Task: estimate the GGA-PBE result for hexagonal Ta$_{7}$Fe$_{3}$B$_{8}$ (P6/mmm).
Answer: unit-cell parameter a 8.302 angstrom and unit-cell parameter c 3.306 angstrom
When Ta7Fe3B8 (P6/mmm) is measured, a = 8.279, c = 3.293 Å (hexagonal Nb7Fe3B8 type, powder X-ray diffraction).

Task: estimate the B3LYP result for trigonal Cd$_{3}$Se$_{2}$Te (P3m1) (+3% (0001) biaxial strain).
Answer: calculated smallest valence-to-conduction band gap at the same k-point 1.204 eV

Task: estimate the GGA-PBE result for In4AlP5 (Imm2) (-0.8% biaxial strain in the (100) plane).
Answer: hole effective mass m$_{h}$* harmonically averaged over directions 0.174 m₀, elastic strain energy 1.432 meV per atom and direction-averaged in-plane stress σ$_{ip}$ (positive for tension) -1.048 GPa

Task: estimate the LDA result for cubic perovskite lanthanum manganite (at 12 GPa).
Answer: mean density of states in a window of roughly ±0.2 eV centred on E$_{F}$ 0.294 states/eV per atom, near-E$_{F}$ spin polarization -21.13 % and maximum site-projected spin moment 2.723 μ_B
As measured, LaMnO3 (orthorhombic, Pnma) at ambient pressure has an ordered moment of 3.87 μB (for Mn).